DFT results

Ti3NiRh2 [P4/mmm] by r²SCAN => formation energy from the elements -0.64 eV atom⁻¹
C6H14Cl6N2Pt [R-3m] by r²SCAN+rVV10 => formation energy from the elements -0.38 eV atom⁻¹
Sc2RhSi3 [Cm] by r²SCAN => formation energy from the elements -0.83 eV atom⁻¹
TiPt6Zn5 [C2/m] by r²SCAN => formation energy from the elements -0.72 eV atom⁻¹
CaCrRuP2 [I-4m2] by r²SCAN => formation energy from the elements -0.89 eV atom⁻¹
La2NiPd4Ga3 [P-4m2] by r²SCAN => formation energy from the elements -0.74 eV atom⁻¹
Hg2AsF3 [P-1] by r²SCAN+rVV10 => formation energy from the elements -1.45 eV atom⁻¹
titanite-type CaSi2O5 by r²SCAN => formation energy from the elements -3.12 eV atom⁻¹; vs measured: CaSi2O5 (P-1): formation enthalpy = -2483 kJ/mol (by high-temperature oxide melt calorimetry)
Co3Rh5 [Cmmm] by r²SCAN => formation energy from the elements 0.04 eV atom⁻¹
AgGa2 [P4/mmm] by r²SCAN => formation energy from the elements 0.05 eV atom⁻¹
K3Tl2GaBr6 [C2/m] by r²SCAN+rVV10 => formation energy from the elements -1.36 eV atom⁻¹
L21 TmAg2In by r²SCAN => formation energy from the elements -0.40 eV atom⁻¹
Sc6PoO12 [R-3] by r²SCAN => formation energy from the elements -3.21 eV atom⁻¹
CsBe2PuF8 [R32] by r²SCAN => formation energy from the elements -3.62 eV atom⁻¹
BiTiS2 [R-3m] by r²SCAN => formation energy from the elements -1.09 eV atom⁻¹
Sr3La3ScSe8 [R-3m] by r²SCAN+rVV10 => formation energy from the elements -2.23 eV atom⁻¹